Computed values

- Si3Ge2Sn (P3m1), Al substitutional on Si (Al_Si) (next to 3 Si and 1 Sn), 1 out of 12: PBE unit-cell edge length a 4.053 Å, c-axis lattice parameter 10.14 Å, average of the 4 shortest interatomic distances from the doping site 2.517 Å, relative variation of the volume per atom 0.618 %
- In2B3N5 (Imm2): r2SCAN unit-cell edge length a 2.875 Å, unit-cell parameter b 14.23 Å, c-axis lattice parameter 4.399 Å
- MgTe (Fm-3m): r2SCAN unit-cell edge length a 5.949 Å, calculated density 4.792 g cm⁻³, mean NN distance 2.975 Å, shortest interatomic distance d_min 2.975 Å; vs experiment: MgTe (wurtzite, P63mc): density = 3.85 g/cm³
- Ge3Si (P63mc): PBE unit-cell edge length a 4.012 Å, c-axis lattice parameter 13.17 Å, calculated density 4.451 g cm⁻³, mean NN distance 2.453 Å, smallest separation between two non-hydrogen atoms 2.447 Å
- Ru3Pt (P-6m2), Ag substitutional on Ru (Ag_Ru) (site 3 of 4), biaxial ε∥ = -1% on (0001), 16.7% Ag: PBEsol unit-cell edge length a 2.680 Å, c-axis lattice parameter 17.95 Å, average of the 12 shortest interatomic distances from the doping site 2.772 Å, relative variation of the volume per atom 2.756 %
- LiSbSe2 (P21/m), Ge substitutional on Sb (Ge_Sb), with 12.5% germanium: PBE unit-cell edge length a 5.672 Å, unit-cell parameter b 5.672 Å, c-axis lattice parameter 5.971 Å, average of the 4 shortest interatomic distances from the doping site 2.718 Å, relative variation of the volume per atom -2.970 %
- PbZnO2 (P4mm): r2SCAN+rVV10 unit-cell edge length a 3.954 Å, calculated density 7.855 g cm⁻³, mean NN distance 2.090 Å, average layer spacing d_avg 4.118 Å
- CdSn5O6 (Pm): PBE+D3(BJ) unit-cell edge length a 6.030 Å, unit-cell parameter b 3.897 Å, c-axis lattice parameter 8.927 Å, calculated density 6.400 g cm⁻³, mean NN distance 2.182 Å, angle β between the conventional lattice vectors a and c 97.24 °
- MgZnSi2N4 (Pc): PBEsol unit-cell edge length a 5.013 Å, unit-cell parameter b 5.254 Å, c-axis lattice parameter 8.082 Å
- BaGa4Se7 (Pc): PBEsol unit-cell edge length a 7.643 Å, unit-cell parameter b 6.522 Å, c-axis lattice parameter 14.70 Å, angle β between the conventional lattice vectors a and c 121.1 °; vs experiment: a = 7.625, b = 6.511, c = 14.702 Å (X-ray diffraction, on the paper's own axes)
- SnGe2SeTe2 (P3m1), B substitutional on Ge (B_Ge) (next to 6 Te), with 25% boron: PBEsol unit-cell edge length a 3.996 Å, c-axis lattice parameter 10.68 Å, average of the 6 shortest interatomic distances from the doping site 2.769 Å, relative variation of the volume per atom -5.978 %
- Au2InGa2, (0001)-oriented slab, with a thickness of about 13 Å, orientation given in the ordered crystal's own axes: PBEsol unit-cell edge length a 4.233 Å, mean NN distance 2.618 Å, z_max − z_min of the atomic positions 10.68 Å
- 2H-PbI2 (P-3m1), Bi substitutional on Pb (Bi_Pb), -0.75% biaxial strain in the (0001) plane, 1/9 doping: PBE+D3(BJ) unit-cell edge length a 4.524 Å, c-axis lattice parameter 6.980 Å, average of the 6 shortest interatomic distances from the doping site 3.175 Å, relative variation of the volume per atom -0.671 %
- Mo2WS5Se (P3m1): PBE+D3(BJ) unit-cell edge length a 3.173 Å, c-axis lattice parameter 18.18 Å
- ScInGa2O6 (P-3m1): PBEsol unit-cell edge length a 3.311 Å, c-axis lattice parameter 11.88 Å, calculated density 5.816 g cm⁻³, mean NN distance 1.980 Å, shortest interatomic distance d_min 1.912 Å
- NaIO2F2 (Cmcm), Hg substitutional on Na (Hg_Na), 1 out of 4: r2SCAN unit-cell edge length a 7.090 Å, unit-cell parameter b 7.359 Å, c-axis lattice parameter 7.492 Å, average of the 6 shortest interatomic distances from the doping site 2.567 Å, relative variation of the volume per atom 6.402 %
- Co8GeSi7 (R3): PBE unit-cell edge length a 6.293 Å, c-axis lattice parameter 15.48 Å
- B2 TiZn: PBEsol unit-cell edge length a 3.099 Å, calculated density 6.318 g cm⁻³, mean NN distance 2.684 Å, shortest interatomic distance d_min 2.684 Å; vs experiment: a = 3.146 Å (B2 (CsCl type))
- Li3AlGa2S3Se3 (Cm): r2SCAN unit-cell edge length a 6.277 Å, unit-cell parameter b 10.87 Å, c-axis lattice parameter 6.573 Å, calculated density 4.066 g cm⁻³, mean NN distance 2.525 Å, angle β between the conventional lattice vectors a and c 108.6 °
- GaAl7N8 (Pm): PBEsol unit-cell edge length a 7.371 Å, unit-cell parameter b 3.122 Å, c-axis lattice parameter 7.373 Å, angle β between the conventional lattice vectors a and c 94.30 °
- Hf3Se5Te (P3m1): PBE+D3(BJ) unit-cell edge length a 3.733 Å, c-axis lattice parameter 18.55 Å
- Hf2InC MAX phase: r2SCAN unit-cell edge length a 3.309 Å, c-axis lattice parameter 14.78 Å; vs experiment: a = 3.3, c = 14.73 Å (MAX phase)
- In3Ga4AlSe8 (P3m1): PBE+D3(BJ) unit-cell edge length a 3.858 Å, c-axis lattice parameter 32.51 Å
- InGa5N6 (R3): PBEsol unit-cell edge length a 5.615 Å, c-axis lattice parameter 15.80 Å, calculated density 6.322 g cm⁻³, mean NN distance 1.961 Å, average distance d_avg from Ga to the 4 nearest atoms 1.957 Å